Simulation summary

Within r2SCAN+U, K3PuCl6 [R-3] is found to have an average volume per atom of 35 Å^3/atom.
Within DFT-r2SCAN, monoclinic NiGd4O4Se4 [No. 12] is found to have an average volume per atom of 19 Å^3/atom.
Zr2MoCu [P4/mmm] was studied in DFT-r2SCAN, where its average volume per atom equals 18 Å^3/atom.
tetragonal IrMgGe [No. 129] was studied in DFT-r2SCAN, where its average volume per atom equals 17 Å^3/atom.
Within DFT-r2SCAN, orthorhombic Ga2InAg5 [No. 71] is found to have an average volume per atom of 18 Å^3/atom.
When Ti2N (I41/amd) is measured, the volume is 12.58 Å³/atom (diffraction). Within DFT-r2SCAN, trigonal Ti2N [No. 164] is found to have an average volume per atom of 12 Å^3/atom.
Within DFT-r2SCAN, YZnSn [P63/mmc] is found to have an average volume per atom of 23 Å^3/atom.
Within DFT-r2SCAN, orthorhombic Pd6ScLi5 [No. 65] is found to have an average volume per atom of 14 Å^3/atom.
monoclinic C12H8N2O7S [No. 9] was studied in r2SCAN+rVV10, where its average volume per atom equals 10 Å^3/atom.
hexagonal Ti6BTe2 [No. 189] was studied in DFT-r2SCAN, where its average volume per atom equals 17 Å^3/atom.
orthorhombic Rh2ScSb2 [No. 59] was studied in DFT-r2SCAN, where its average volume per atom equals 20 Å^3/atom.
orthorhombic CuSr2SbP [No. 36] was studied in r2SCAN+rVV10, where its average volume per atom equals 27 Å^3/atom.
tetragonal ZnCoMgLa2 [No. 123] was studied in DFT-r2SCAN, where its average volume per atom equals 26 Å^3/atom.
Within DFT-r2SCAN, tetragonal RhFeMn2 [No. 119] is found to have an average volume per atom of 14 Å^3/atom.
Zr2AlC [R-3m] was studied in DFT-r2SCAN, where its average volume per atom equals 17 Å^3/atom.
tetragonal InTlF3 [No. 139] was studied in DFT-r2SCAN, where its average volume per atom equals 19 Å^3/atom.
tetragonal Cu3SiO4 [No. 121] was studied in DFT-r2SCAN, where its average volume per atom equals 11 Å^3/atom.
Within r2SCAN+rVV10, rhombohedral In2BaBr6 [No. 146] is found to have an average volume per atom of 32 Å^3/atom.
Within DFT-r2SCAN, monoclinic Cu5Ni6Mn [No. 10] is found to have an average volume per atom of 11 Å^3/atom.
Within r2SCAN+U+rVV10, trigonal VNiBr6 [No. 162] is found to have an average volume per atom of 27 Å^3/atom.
Within DFT-r2SCAN, Sr3Cu4Al4 [I-43m] is found to have an average volume per atom of 22 Å^3/atom.
Experimentally, MgMnGe (P4/nmm) has a volume of 17.21 Å³/atom (diffraction). MgMnGe [P4/nmm] was studied in DFT-r2SCAN, where its average volume per atom equals 18 Å^3/atom.
Within r2SCAN+rVV10, monoclinic Pa2InSe6 [No. 12] is found to have an average volume per atom of 25 Å^3/atom.
orthorhombic Pd2BaGe [No. 63] was studied in DFT-r2SCAN, where its average volume per atom equals 24 Å^3/atom.